Task: estimate the r2SCAN result for the (10-10) surface of Zr2Ge [P-62m] (19.2 Å film).
Answer: surface energy 1.95 J/m²

Q: What does PET-OMat-S (machine-learned potential) give for CaMnRuGe2 [I-4m2]?
A: The elastic constant C44 is 50.49 GPa, the Poisson's ratio (Hill average) is 0.281, the longitudinal speed of sound in a polycrystal is 4.880 km/s, the transverse speed of sound in a polycrystal is 2.693 km/s and the elastic Debye temperature is 340.5 K.

Task: estimate the r²SCAN+rVV10 result for a Mo-for-Ni substitution in trirutile NiTa2O6 (1/4 substitution).
Answer: net spin moment of the cell 8 μB and largest spin moment on one atom 1.829 μB

Task: estimate the r²SCAN+D4 result for Zn6S5Se [C2, monoclinic].
Answer: computed widest gap near the Fermi level 2.567 eV and computed gap between filled and empty levels 2.567 eV

Task: estimate the MVS result for a (100)-oriented surface of AuIn8Bi2 [C2/m, monoclinic] (8.5 Å thin film).
Answer: computed band gap 0.00 eV

Task: estimate the HISS result for a (001)-oriented surface of Lu5Ir2 [C2/c, monoclinic] (3.5 Å thin film).
Answer: work function 2.65 eV

Q: What does LDA give for B2 NiAl [Pm-3m, cubic]?
A: The volume is 11.4 Å³ per atom.
As measured, NiAl (Pm-3m) has a volume of 11.96 Å³/atom (diffraction).

Task: estimate the SG4 result for the (010) surface of LaY3S6 [P21/m] (6.0 Å film) (remark: doubtful: it includes the strain energy of another functional's geometry).
Answer: surface energy 0.88 J/m²

Task: estimate the HSE06 result for ZnCd5SnO8 [Immm].
Answer: volume 13.4 Å³ per atom

Q: What does PET-OMat-S (machine-learned potential) give for a Mn-for-Fe substitution in Be4FeSi [F-43m, cubic] (1/8 substitution)?
A: The substitution energy is 0.21 eV.

Q: What does HSE06 give for S substituting for O (site 4 of 4) in BaRuO4 [P21/c] (1 in 16)?
A: The lattice constant a is 7.375 Å, the lattice constant b is 7.861 Å, the lattice constant c is 9.396 Å, the mean distance from the doped site to its nearest neighbour is 2.146 Å and the change in volume per atom is 2.608 %.

Q: What does r2SCAN give for the (010) surface of GaAl4P4As [Cm] (7.8 Å film)?
A: The ionization potential is 5.86 eV.

Q: What does r2SCAN give for a (11-20)-oriented surface of Sr6Pt2Au [P-31m, trigonal] (11.1 Å thin film)?
A: The surface energy is 0.62 J/m².

Q: What does MACE-MPA-0 (machine-learned potential) give for CsRbCuAuCl6 [I-4m2, tetragonal]?
A: The volume is 29.6 Å³ per atom.

Q: What does r²SCAN+rVV10+SOC give for SrPd4Al8 [C2/m, monoclinic]?
A: The density of states within about 0.4 eV of the Fermi level is 0.268 states/eV per atom.

Task: estimate the LDA result for a Bi-for-Si substitution (site 2 of 5) in Si4C [Imm2, orthorhombic] (1/40 substitution).
Answer: density of states within about 0.4 eV of the Fermi level 0.110 states/eV per atom

Task: estimate the PBEsol result for the neutral O interstitial in Cd2Zn5S5Se2 [R3m, rhombohedral] (42-atom supercell).
Answer: computed widest gap near the Fermi level 1.220 eV and computed gap between filled and empty levels 1.220 eV

Q: What does HSE06 give for a (010)-oriented surface of La3In2Ga2 [C2/m, monoclinic] (8.3 Å thin film)?
A: The computed band gap is 0.00 eV.

Task: estimate the HSE06 result for In8PAs6Sb [Fmm2].
Answer: computed widest gap near the Fermi level 0.378 eV and computed gap between filled and empty levels 0.378 eV

Q: What does LDA give for the (100) surface of ScCoBN [P4/nmm] (9.9 Å film) (remark: doubtful: it includes the strain energy of another functional's geometry)?
A: The surface energy is 2.81 J/m².

Task: estimate the MS-PBEl result for TiMnCo2 [P4/mmm, tetragonal] (remark: doubtful).
Answer: computed band gap 0.00 eV

Q: What does PBEsol give for a Ni-for-Al substitution in Ti4AlC3 [P63/mmc, hexagonal] (x_Ni = 25%)?
A: The density of states within about 0.4 eV of the Fermi level is 0.317 states/eV per atom.

Q: What does r2SCAN give for a neutral Au-on-Ge antisite in SrAu3Ge [C2/m] (30-atom cell)?
A: The mean outward shift of the defect site's first shell of neighbours is 0.132 Å and the largest shift of a host atom is 0.169 Å.

Task: estimate the HSE06@PBE result for a (10-10)-oriented surface of SiO2 [R32, rhombohedral] (4.6 Å thin film).
Answer: ionization potential 8.45 eV
In the lab, SiO2 (amorphous) shows an ionisation energy of 9.4 eV.